* Mg2GeO4 (Fd-3m): r2SCAN0 V/N 10 Å³ per atom [measured: volume = 10.01 Å³/atom (diffraction)]